LaLuCu2O2Se2 (space group P4mm, #99)
functional: PBEsol
V/N: 16 Å3/atom

CoSnCl5F (space group P1, #1), at 2 gigapascals
functional: HISS
largest on-site spin moment: 2.705 μB

ZnHfN2 (space group R-3m)
functional: MS0
harmonic average of the effective mass of holes over crystal directions: 0.487 m_0
E − E(P3m1): 84.46 meV/atom

ordered Cd0.5Hg0.5Se0.75Te0.25 (space group P3m1, #156)
functional: SevenNet-l3i5 (machine-learned potential)
remark: without LO-TO splitting
highest phonon wavenumber at q = 0 (without LO–TO splitting): 176 cm^-1

Pd3WSe5 (space group R3)
functional: SOGGA
electronic density of states near the Fermi level (within about 0.2 eV): 0.458 states/eV per atom

EuPtAgGe2 (europium platinum silver germanide) (space group I-4m2, #119)
functional: r²SCAN
remark: not the ground state
electronic density of states near the Fermi level (within about 0.2 eV): 0.959 states/eV per atom
electron spin polarization in an energy window around EF: 52.42 %
Hill shear modulus: 36.57 GPa
E_VRH: 97.10 GPa
elastic constant C11: 149.2 GPa
elastic constant C12: 44.85 GPa

LaIr2Al2 (space group I4/mmm)
functional: r²SCAN
300 K lattice-scattering resistivity in the basal plane: 31.64 uOhm cm
c-axis electron-phonon resistivity at room temperature: 12.31 uOhm cm
electron-phonon coupling constant λ: 0.318
mean free path of electrons at room temperature: 7.636 nm

magnesium metavanadate (space group C2/m, #12), -2.4% strain applied along the [100] axis
functional: PBEsol
orientationally averaged refractive index in the long-wavelength limit: 2.045

ScAgO2 (scandium silver oxide) (space group P6_3/mmc, #194)
functional: GW (G0W0 from r²SCAN)
calculated Eg: 3.7 eV
experiment: ScAgO2 (R-3m): optical gap 3.8 eV (powder, diffuse reflectance)

rhombohedral barium bismuth oxide, -0.8% strain applied along the [0001] axis
functional: PET-OMat-S (machine-learned potential)
remark: without LO-TO splitting
highest phonon wavenumber at q = 0 (without LO–TO splitting): 465 cm^-1
experiment: unstrained BaBiO3 (monoclinic distorted perovskite, C2/m): highest zone-centre phonon 570 cm⁻¹ (Raman scattering)

ordered In0.4Ga0.4Al0.2P (space group I-4m2, #119)
functional: SCAN+rVV10
harmonic average of the effective mass of holes over crystal directions: 0.238 m_0

ordered AgAlSeTe0.5S0.5 (space group P1, #1), at 4 gigapascals
functional: PBEsol
static εr: 10

intermetallic Ba2Ag (space group P-3m1, #164)
functional: SOGGA
electronic density of states near the Fermi level (within about 0.2 eV): 0.989 states/eV per atom
Fermi velocity averaged over the Fermi surface: 3.722 10⁵ m/s

Ba2NiN2 (space group Fmmm)
functional: optB88-vdW
remark: doubtful: the gap is so narrow that the bands may be crossed or inverted
calculated Eg: 0.1 eV

intermetallic WMo2Cr (space group Imm2, #44)
functional: MACE-MPA-0 (machine-learned potential)
V/N: 15 Å3/atom

intermetallic MgPtNiAl (space group F-43m, #216)
functional: r²SCAN
V/N: 14 Å3/atom

Ba2SrZn (space group P4mm)
functional: HSE06
remark: without LO-TO splitting
highest phonon wavenumber at q = 0 (without LO–TO splitting): 99 cm^-1

FeCo2Sb (space group I4/mmm), -1.5% biaxial strain in the (001) plane, other dimensions held
functional: PBEsol
remark: without LO-TO splitting
highest phonon wavenumber at q = 0 (without LO–TO splitting): 259 cm^-1

BiTeF (space group P6_3mc, #186)
functional: DD-PBE0
calculated direct gap Eg,dir: 1.996 eV

ordered ZnSe0.25S0.5Te0.25 (space group Cm, #8)
functional: HSE06
lowest optical phonon frequency at Γ (imaginary shown as negative): 53.56 cm^-1

RbCaAt3 (space group P6_3/mmc, #194)
functional: PBEsol
electron band mass: 0.24 m_0

BeZn2Se2Te (space group P3m1, #156)
functional: BEEF-vdW
calculated direct gap Eg,dir: 1.272 eV

CsLiSnBr4Cl2 (space group C2, #5), -2% biaxial strain parallel to (001)
functional: PET-MAD-S 1.6 (machine-learned potential)
V/N: 35 Å3/atom

SnGe2SeTe2 (space group Cm, #8)
functional: PBEsol
V/N: 26 Å3/atom

intermetallic SrLaAg2Pb2 (space group P-3m1, #164)
functional: HSE06
bulk modulus K: 43 GPa

SrRhCoAs2 (strontium rhodium cobalt arsenide) (space group I-4m2, #119)
functional: r²SCAN
calculated Eg: 0.0 eV

intermetallic Nb2CrZn (space group P4/mmm, #123), constrained to the Nb2MoZn lattice
functional: r²SCAN
average nearest-neighbour interatomic distance: 2.755 Å
mean distance between the chromium site and the 14 closest atoms: 2.935 Å

BaBiSbO6 (space group P312, #149)
functional: PBEsol
V/N: 17 Å3/atom

La3NOS2 (space group C2/m, #12)
functional: r²SCAN
V/N: 23 Å3/atom

Hf3TiGa4Sb4 (space group I4mm)
functional: r²SCAN
ρ: 8.999 g cm⁻³
average nearest-neighbour interatomic distance: 2.805 Å
cell parameter a: 5.414 Å
unit-cell parameter c: 16.99 Å
mean bond length at the Ti site for 9-fold coordination: 2.888 Å
mean bond length at the Hf site for 9-fold coordination: 2.934 Å

YPd2Ge2 (yttrium palladium germanide) (space group I4/mmm, #139), +0.5% strain applied along the [100] axis
functional: r²SCAN
electronic density of states near the Fermi level (within about 0.2 eV): 0.471 states/eV per atom
strain energy per atom: 0.095 meV/atom
uniaxial stress (+ tensile, − compressive): 0.568 GPa

intermetallic LiTiCu4 (space group F-43m, #216), constrained to the LiZrCu4 lattice
functional: LDA
electronic density of states near the Fermi level (within about 0.2 eV): 0.799 states/eV per atom